compound, space group, system, functional, remark, result, measured
omega-titanium, -, "+1% uniaxial strain along [0001], other dimensions held", HSE06, -, ⟨v_F⟩ 2.319 10⁵ m/s; E_strained − E_unstrained 1.684 meV/atom; uniaxial tensile stress (negative in compression) 3.053 GPa, -
B2 IrAl, Pm-3m, +1.5% uniaxial strain along [001], LDA, doubtful, ⟨v_F⟩ 4.133 10⁵ m/s, -
BaAu2, P6/mmm, -, r2SCAN, doubtful, ⟨v_F⟩ 7.197 10⁵ m/s, -
PtCu3, Pm-3m, +3% uniaxial strain along [110], rVV10, doubtful, ⟨v_F⟩ 5.272 10⁵ m/s, -
Cu3Au-type TiPt₃, -, +1% uniaxial strain along [001], optB88-vdW, -, ⟨v_F⟩ 2.204 10⁵ m/s; E_strained − E_unstrained 0.944 meV/atom; uniaxial tensile stress (negative in compression) 2.086 GPa, -
Ag₂CuSn, "P3m1, No. 156", -, PBEsol, doubtful, ⟨v_F⟩ 9.272 10⁵ m/s, -
TiNi₂Pt, "P4/mmm, No. 123", -, LDA, -, ⟨v_F⟩ 2.266 10⁵ m/s, -
Ba₂ZnSn, "Imm2, No. 44", -, r2SCAN+SOC, -, ⟨v_F⟩ 2.890 10⁵ m/s, -
TiSiC2, Pmm2, -, LDA, doubtful, ⟨v_F⟩ 4.538 10⁵ m/s, -
Fe3Ge, Pm-3m, spins up-up-down, PBEsol, -, ⟨v_F⟩ 1.473 10⁵ m/s; spin polarization near the Fermi level -4.43 %; largest single-site spin moment (m_max) 1.800 μ_B, "Fe3Ge (Pm-3m): ordered moment = 2.2 μB (for Fe, by magnetisation measurements)"
ZnTaNi₂, "P4/mmm, No. 123", -, HSEsol, doubtful, ⟨v_F⟩ 5.381 10⁵ m/s, -
mercury telluride, "P6₃/mmc, No. 194", at 4 GPa, PBEsol, -, ⟨v_F⟩ 4.054 10⁵ m/s, -
YbPd2Pt, P4/mmm, -, r2SCAN+D3(BJ)-ATM, -, ⟨v_F⟩ 0.717 10⁵ m/s, -
L12 Ni3Sn, Pm-3m, -, PBEsol, -, ⟨v_F⟩ 1.506 10⁵ m/s, -
indium bismuthide, "P4/mmm, No. 123", at 1 GPa, TASK, doubtful, ⟨v_F⟩ 9.597 10⁵ m/s, -
ScWB₂, "Amm2, No. 38", -, v2-sregTM, doubtful, ⟨v_F⟩ 4.810 10⁵ m/s, -